Formula, Space group, Functional, Calculated energy gap [eV], expt.
Ba3AlAs3, Cmce, HSE06@PBE, 1.28, -
AlGa2N3, Cc, HSE06@PBE, 3.83, "AlGa2N3 (alloy, P63mc): band gap = 4.09 eV (film, photoluminescence peak)"